Simulation summary

As1 B12 P1 [R3m] / PET-OMAD-S (machine-learned potential) / cell volume per atom 8.9 Å^3/atom
Ag1 Be1 Cu1 Ge1 Se4 [I-4] / HISS / cell volume per atom 21.6 Å^3/atom
K2SO3 [P-3m1] / DFT (LDA) / cell volume per atom 16.3 Å^3/atom
S4 V1 Y1 [I41/amd] / DFT (LDA) / cell volume per atom 22.5 Å^3/atom
Pb2 Se2 Sn1 Te1 [Immm] / PET-OMat-S (machine-learned potential) / cell volume per atom 31.0 Å^3/atom
Si7 Sn3 [I-4m2], [110] axis strained uniaxially by +1.5% / DFT-r2SCAN / cell volume per atom 24.2 Å^3/atom
Rb2VCl3F [Immm] / DFT-HSE06 (remark: not the ground state) / cell volume per atom 25.7 Å^3/atom
Ca1 Ga1 Hf1 [P4/nmm] / DFT-HSE06 / cell volume per atom 25.8 Å^3/atom
Mg1 O6 Sn2 Zn1 [Imm2] / rigid-ion Morse (force field) (remark: doubtful: it relaxed to a cell whose proportions differ from the given one's by over 8%) / cell volume per atom 16.7 Å^3/atom
Ba1 Ga3 Pd1 [I4mm] / DFT-PBEsol / cell volume per atom 21.3 Å^3/atom
orthorhombic PdSi / PET-OMat-S (machine-learned potential) / cell volume per atom 15.1 Å^3/atom; vs expt.: volume = 14.51 Å³/atom (diffraction)
In1 Mg2 Rh3 [Cmmm] / optB88-vdW / cell volume per atom 15.6 Å^3/atom
Pt1 S2 Se1 Sn1 Te1 [C2/m] / r2SCAN+D3(BJ) / cell volume per atom 24.1 Å^3/atom
xenotime-type GdAsO4 / SOGGA11 / cell volume per atom 14.9 Å^3/atom
B7P2As3Sb2 [R3m] / DFT-HSE06 / cell volume per atom 14.2 Å^3/atom
Al1 Cu3 S4 [I-42m] / DFT-PBEsol / cell volume per atom 17.5 Å^3/atom